| Formula | Space group | Case | Functional | Theoretical band gap E_g [eV] | observed |
|---|---|---|---|---|---|
| monoclinic ruthenium(VIII) oxide | C2/c, monoclinic | under 6 GPa pressure | HSE06+D3 | 3.5 | - |
| orthorhombic Ag2Cl3K | Immm, orthorhombic | - | SCAN | 1.7 | - |
| trigonal Cu3In2Ni | P-3m1, trigonal | +2.4% equibiaxial strain in (10-10), other strain components zero | HSE06 | 0.0 | - |
| monoclinic AlAs3Ga4N2 | C2, monoclinic | under 12 GPa pressure | HSE06 | 1.5 | - |
| tetragonal Cu2GaP4Sn | I-4, tetragonal | - | r2SCAN+D3(BJ) | 0.0 | - |
| tetragonal CCaFe | P4/nmm, tetragonal | - | PBEsol+DMFT | 0.0 | - |
| CrN | P-62m | - | HSE06 | 0.0 | - |
| tetragonal Mo2NiPtTi8 | I4/mmm, tetragonal | - | r²SCAN | 0.0 | - |
| tetragonal MgSe4Tl2 | P-42m, tetragonal | at the lattice parameters of MgIn2Se4 | PBEsol | 0.3 | - |
| orthorhombic AsRhSe | Pca2_1, orthorhombic | at the lattice parameters of RhAsS | DD-RSH-CAM+SOC | 1.4 | - |
| KScTe2 | R-3m | - | DD-r2SCANH | 1.9 | - |
| monoclinic LiNaSe4SnZn | Pc, monoclinic | at the lattice parameters of NaLiZnGeSe4 | DD-r2SCANH | 3.1 | - |
| tetragonal AgCu2Zn4 | I4/mmm, tetragonal | - | r²SCAN | 0.0 | - |
| hexagonal CdHgSeTe | P-6m2, hexagonal | - | r²SCAN | 0.4 | - |
| monoclinic Pb6SSe5 | C2/m, monoclinic | (100)-plane biaxial strain: +0.5% | HISS | 0.9 | - |
| cubic CuSbSn | F-43m, cubic | - | r2SCAN+rVV10 | 0.0 | - |
| hexagonal molybdenum mononitride | P6_3/mmc, hexagonal | under 4.5 GPa pressure | vdW-DF-C09 | 0.0 | MoN (phase not stated) at ambient pressure: band gap = 0 eV (a metal, no gap) |
| LaY3P4 | Pm-3m | - | r²SCAN | 0.0 | - |
| ZrTi3C2 | Pm | - | HSEsol | 0.0 | - |
| trigonal BaS3Sn2 | P-3m1, trigonal | - | PBEsol | 0.4 | - |
| tetragonal AuLaPdTi2 | I4mm, tetragonal | at the lattice parameters of LaTi2PdRh | MS-B86bl | 0.0 | - |
| trigonal Br6CsMgSb | P312, trigonal | under 6 GPa pressure | HISS | 3.4 | - |
| α′-Ag3In | - | +2.25% [001]/[110] shear strain | HISS | 0.0 | - |
| tetragonal RhVZn | P4/nmm, tetragonal | -3% equibiaxial strain in (001), other strain components zero | LDA (VWN) | 0.0 | - |
| tetragonal InKTe2 | I-4m2, tetragonal | - | rev-vdW-DF2 | 0.4 | - |
| Sc6Al2NO | Fm-3m | - | SCAN | 0.0 | - |
| ScTiP2 | R-3m | at 10 GPa | HSE06 | 0.0 | - |
| scheelite-type yttrium orthovanadate | - | - | AM05 | 2.8 | YVO4 (I41/amd): band gap = 3.78 eV (optical absorption) |
| orthorhombic CTi3 | Cmcm, orthorhombic | - | HSE06 | 0.0 | - |
| monoclinic indium monosulfide | C2/m, monoclinic | - | optB86b-vdW | 0.8 | InS (β, orthorhombic, Pnnm): band gap = 2.07 eV (indirect) |
| BeZn3Te4 | P-43m | +0.75% biaxial strain in the (111) plane | Hartree-Fock | 8.1 | - |
| orthorhombic BaCa3O4 | Cmmm, orthorhombic | - | r²SCAN | 3.2 | - |